{"formula": "ScYGaN3", "sg": "Cm", "xc": "DFT (LDA)", "theoretical smallest direct gap [eV]": 1.740}
{"formula": "Ga2YN3", "sg": "Immm", "xc": "DFT (r2SCAN)", "volume [Å³ per atom]": 11.3}
{"formula": "Cd3ZnS4", "sg": "P3m1", "case": "under biaxial strain of +1.2% in the (0001) plane", "xc": "PET-OMAD-S (machine-learned potential)", "volume [Å³ per atom]": 23.7}
{"formula": "Ge3Si", "sg": "R3m", "case": "under biaxial strain of -1.2% in the (11-20) plane", "xc": "GFN1-xTB (tight binding)", "energy relative to the unstrained cell [meV/atom]": 3.032, "mean in-plane stress, positive in tension [GPa]": -1.710}
{"formula": "Mo2IrCu", "sg": "Pmm2", "case": "at 2 GPa", "xc": "DFT (LDA)", "density of states at the Fermi level [states/eV per atom]": 0.666, "mean Fermi velocity [10⁵ m/s]": 4.117}
{"formula": "MnZnAsF", "sg": "P3m1", "case": "at 6 GPa", "xc": "HSEsol", "net magnetic moment [μB per atom]": 1.23}
{"formula": "Li2LuCl5", "sg": "I4/m", "case": "-2.25% uniaxial deformation along [110], cell otherwise fixed", "xc": "WC", "remark": "doubtful", "mean electron effective mass [electron masses]": 1.06}
{"formula": "Ru2PtAgAl", "sg": "I4mm", "case": "ε_[110] = +4.5%, uniaxial", "xc": "DFT (PBEsol)", "theoretical band gap [eV]": 0.00}
{"formula": "GaB4P5", "sg": "Cm", "xc": "LAK", "theoretical band gap [eV]": 0.96}
{"formula": "marcasite-type OsAs2", "case": "(010) biaxial strain, ε∥ = +1.5%, ε⊥ = 0", "xc": "DFT (PBE)", "mean electron effective mass [electron masses]": 0.30}
{"formula": "ScBN2", "sg": "Amm2", "xc": "rev-vdW-DF2", "formation energy [eV per atom]": -0.98}
{"formula": "Sn4S2SeTe", "sg": "Pm", "xc": "rev-vdW-DF2", "remark": "doubtful", "hole mass (harmonic mean over directions) [m_e]": 0.675}
{"formula": "FeCoPdMn", "sg": "Pmmm", "xc": "PET-OMat-S (machine-learned potential)", "bulk modulus [GPa]": 160}
{"formula": "wolframite-type indium niobate", "xc": "DFT (PBE)", "theoretical smallest direct gap [eV]": 3.290}
{"formula": "Ga2BSbAs2", "sg": "P3m1", "xc": "DFT (PBEsol)", "transverse speed of sound in a polycrystal [km/s]": 3.066, "elastic Debye temperature [K]": 366.1}
{"formula": "ScAlN2", "sg": "P4/mmm", "case": "under biaxial strain of -1% in the (110) plane", "xc": "DFT (PBEsol)", "theoretical smallest direct gap [eV]": 0.577}
{"formula": "Ti4AlN3", "sg": "P63/mmc", "case": "-0.8% biaxial strain in the (0001) plane", "measured": "unstrained Ti4AlN3 (P63/mmc): volume = 11.33 Å³/atom (diffraction)", "xc": "CHGNet 0.3.0 (machine-learned potential)", "volume [Å³ per atom]": 11.4}
{"formula": "Mg3ZnO4", "sg": "Pm-3m", "xc": "DFT (PBE)", "energy relative to the R-3m structure [meV/atom]": -2.99}
{"formula": "Hf2Ta3WC6", "sg": "Cm", "case": "under biaxial strain of -1% in the (001) plane", "xc": "SevenNet-0 (machine-learned potential)", "volume [Å³ per atom]": 11.4}
{"formula": "AgCuPdSn", "sg": "Pm", "xc": "SevenNet-0 (machine-learned potential)", "lowest optical phonon at the zone centre (negative if imaginary) [cm⁻¹]": 46.87}
{"formula": "Ga6P5As", "sg": "P3m1", "case": "+2.25% shear deformation between [0001] and [1-100]", "xc": "WC", "energy relative to the unstrained cell [meV/atom]": 1.291, "shear stress [GPa]": 0.875}
{"formula": "zirconium diselenide (ZrSe2)", "sg": "P-3m1", "case": "ε_[11-20] = -4.5%, uniaxial", "xc": "GFN1-xTB (tight binding)", "remark": "doubtful: it relaxed to a cell whose proportions differ from the given one's by over 8%", "lowest optical phonon at the zone centre (negative if imaginary) [cm⁻¹]": 125.7}
{"formula": "LiSn2As2", "sg": "R-3m", "xc": "DFT (r2SCAN)", "volume [Å³ per atom]": 23.7}
{"formula": "SnMgO2", "sg": "P4/nmm", "xc": "MACE-MPA-0 (machine-learned potential)", "remark": "doubtful: it includes the strain energy of another functional's geometry", "formation energy [eV per atom]": -1.95}
{"formula": "SrCaIrO4", "sg": "I4mm", "xc": "DFT (PBE)", "volume [Å³ per atom]": 13.7}
{"formula": "NbP", "sg": "F-43m", "xc": "DFT (LDA)", "density of states within about 0.2 eV of the Fermi level [states/eV per atom]": 1.027, "mean Fermi velocity [10⁵ m/s]": 2.933}
{"formula": "CoZn5O6", "sg": "P3m1", "case": "under biaxial strain of -1% in the (0001) plane", "xc": "DFT (PBEsol)", "strain normal to the (0001) plane [%]": 0.997}
{"formula": "titanium phosphide (TiP)", "sg": "P6_3/mmc", "measured": "a = 3.487 Å (room-temperature form, similar to NiAs), density = 4.27 g/cm³ (X-ray)", "xc": "DFT (PBEsol)", "lattice constant a [Å]": 3.457, "lattice constant c [Å]": 11.62, "density [g/cm³]": 4.354, "mean distance to the nearest neighbour [Å]": 2.440}
{"formula": "PtPdGe2", "sg": "P2_1/m", "case": "ε_[010] = +1.5%, uniaxial", "xc": "DFT (PBEsol)", "volume [Å³ per atom]": 16.1}
{"formula": "Co4SnGe", "sg": "P-6m2", "xc": "DFT (PBEsol)", "net magnetic moment [μB per atom]": 0.33}
{"formula": "Ga3As2Sb", "sg": "Imm2", "case": "under biaxial strain of +1.5% in the (001) plane", "xc": "DFT (PBEsol)", "longest distance from Ga to its first shell of neighbours [Å]": 2.652, "strain normal to the (001) plane [%]": -1.364}
{"formula": "TiCuAl2", "sg": "Pmn2_1", "xc": "PET-OMat-S (machine-learned potential)", "shear modulus (Hill average) [GPa]": 56.22, "Young's modulus (Hill average) [GPa]": 144.3}